1. Sn3TeSe5 in R3: r2SCAN+rVV10 (remark: doubtful: it relaxed to a cell whose proportions differ from the given one's by over 8%) heat of formation -0.39 eV/atom
2. hexagonal hafnium silicate in #186: PBEsol average volume per atom 23.0 Å^3/atom; vs measured: HfSiO4 (I41/amd): volume = 10.73 Å³/atom (diffraction)
3. monoclinic In2Al3GaAs4P2 in #8, P = 2 GPa: GW (G0W0 from r2SCAN) theoretical bandgap 1.48 eV
4. tetragonal ScAgGa2 in #123: rSCAN density of states within about 0.2 eV of the Fermi energy 0.462 states/eV per atom, average Fermi velocity 6.949 10⁵ m/s
5. trigonal ordered In0.25Al0.75Sb0.5P0.5 in #156, +0.5% [1-100] uniaxial strain: r2SCAN (remark: without LO-TO splitting) highest optical phonon frequency at Γ 436 cm⁻¹
6. monoclinic CoSnSi in #11: MACE-MPA-0 (machine-learned potential) (remark: without LO-TO splitting) highest optical phonon frequency at Γ 312 cm⁻¹
7. Ni3PtN in Pm-3m: PBEsol average volume per atom 10.5 Å^3/atom
8. hexagonal YNiSi in #187: r2SCAN (remark: doubtful: it relaxed to a cell whose proportions differ from the given one's by over 8%) lowest zone-center optical phonon frequency (negative if imaginary) 131.2 cm⁻¹
9. tetragonal Ba3In2O6 in #139, biaxial ε∥ = +2%, (110) plane: r2SCAN total (electronic + ionic) dielectric constant 25.8
10. monoclinic InGa5Te3Se3 in #8: rVV10 (remark: without LO-TO splitting) highest optical phonon frequency at Γ 268 cm⁻¹
11. trigonal Al3NP2 in #156, P = 20 GPa: r2SCAN lowest zone-center optical phonon frequency (negative if imaginary) 62.99 cm⁻¹
12. tetragonal TaNi6Sn in #123, biaxial ε∥ = +2%, (110) plane: r2SCAN lowest zone-center optical phonon frequency (negative if imaginary) 107.3 cm⁻¹
13. monoclinic ordered HgSnAs1.5Sb0.5 in #5: r2SCAN heat of formation -0.03 eV/atom
14. cubic methane in #217, P = 2 GPa: PBEsol+D3(BJ) theoretical smallest valence-to-conduction band gap at the same k-point 8.051 eV
15. HfPdZn4 in P4/mmm: PBEsol lowest zone-center optical phonon frequency (negative if imaginary) 77.77 cm⁻¹
16. Mg2STe in R3m: HSE06 (remark: doubtful: it includes the strain energy of another functional's geometry) structural energy difference relative to the P3m1 form 7.48 meV/atom
17. orthorhombic potassium calcium bromide in #63, biaxial ε∥ = -1.5%, (001) plane: PET-OMat-S (machine-learned potential) (remark: without LO-TO splitting) highest optical phonon frequency at Γ 207 cm⁻¹
18. cubic rhenium trioxide, P = 6 GPa: HSE06 lowest zone-center optical phonon frequency (negative if imaginary) 389.1 cm⁻¹
19. tetragonal FePtNi2 in #123: LDA heat of formation -0.11 eV/atom
20. tetragonal Au2Cu in #140: PBEsol free-carrier plasma energy averaged over all directions 7.631 eV, ħω_p,ab 7.553 eV, Drude plasma frequency for light polarized along c 7.784 eV, ρ × λ (directional average) 8.792 10⁻¹⁶ Ω m², ab-plane ρ × λ 8.950 10⁻¹⁶ Ω m², bulk resistivity × MFP, c direction 8.493 10⁻¹⁶ Ω m²
21. cubic ZrRuRhGa in #216: LDA density of states within about 0.2 eV of the Fermi energy 0.099 states/eV per atom
22. monoclinic ordered In0.5Al0.5S in #15: PBEsol average volume per atom 23.3 Å^3/atom
23. orthorhombic Li3RhO4 in #65: PBEsol+SOC theoretical bandgap 0.35 eV
24. monoclinic AlGaTe3 in #9, biaxial ε∥ = -2%, (100) plane: PBEsol average volume per atom 30.0 Å^3/atom